Calculated properties

BeSi2P2 (I4_1/amd)
functional: DFT-r2SCAN
volume: 17.4 Å³ per atom

hafnium titanate (P2/c)
functional: DD-r2SCANH with spin-orbit coupling
calculated band gap: 5.39 eV
expt.: HfTiO4 (orthorhombic, Pbcn): optical gap = 3.42 eV (nanostructure, nanocrystalline sputtered film, allowed indirect transition, optical transmission)

VMn2O5 (C2/c)
functional: r2SCAN+U
energy above competing phases: 35 meV/atom

CuAc2TlSe4 (Cmcm)
functional: DFT-HSE06
calculated band gap: 1.93 eV

LiGaS2 (I-42d)
functional: DFT-r2SCAN
electron mass in the lightest direction: 0.41 mₑ
electron mass in the heaviest direction: 0.43 mₑ
density-of-states mass of the electrons: 0.39 mₑ
electrons' distance to the next band at their edge: 0.35 eV
electrons' least distance to the next band, among the states near their edge: 0.33 eV
hole mass in the lightest direction: 0.80 mₑ

Cs2Cu2TiSe4 (P42/mcm)
functional: DFT-PBE
volume: 28.4 Å³ per atom
expt.: volume = 27.08 Å³/atom (153 K, diffraction)

AlBaSiH (Pmn2_1)
functional: r2SCANh
volume: 21.1 Å³ per atom

ScP3O9 (P-6c2)
functional: r2SCAN0
calculated least direct gap: 8.38 eV
density: 2.40 g/cm³
expt.: ScP3O9 (I-43d): density = 2.48 g/cm³